Calculated properties

Formula; Space group; Case; Theory; Remark; Calculated band gap [eV]; observed
kesterite ZnCu2GeS4; -; structure relaxed at the r²SCAN level; DD-RSH-CAM with spin-orbit coupling; -; 2.42; band gap 2.11 eV (10 K, optical transmission)
MnGdO3; Pnma; -; r2SCAN0; -; 3.12; band gap 1.2 eV (UV-visible absorption)
Cr2HgSe4; Fd-3m; -; B3LYP; -; 0.81; band gap 0.3 eV (20 K, ARPES)
rocksalt YbTe; -; -; AM05; -; 0.00; band gap 1.7 eV (lower end of a quoted experimental range)
NbGdBa2O6; I4/m; -; r2SCAN+rVV10; -; 3.39; -
chalcopyrite CdGeP2; -; -; B3LYP; -; 1.51; band gap 1.72 eV
alpha-VNaO3; -; -; B3LYP; -; 5.18; band gap 3.1 eV (powder, 295 K, diffuse reflectance)
HgYCsSe3; Cmcm; structure from r2SCAN with the rVV10 vdW correction; HSE06; -; 2.35; band gap 2.54 eV (orthorhombic, single crystal, (001) face, measured on (001) crystal face)
GaCd2AgS4; Pmn21; structure relaxed at the r²SCAN level; DD-RSH-CAM with spin-orbit coupling; -; 2.81; optical gap 2.15 eV (orthorhombic, 300 K)
Bi2PbS4; Pnma; -; r2SCAN0; it relaxed far from the starting structure; 2.27; -
CoP2; P21/c; -; B3LYP; -; 1.05; band gap 0.34 eV (powder, temperature dependence of resistivity)
α-FeP4; -; -; OFR2; -; 1.04; band gap 0.32 eV (monoclinic, 300 K, thermal gap, twice the resistivity activation energy, resistivity vs temperature)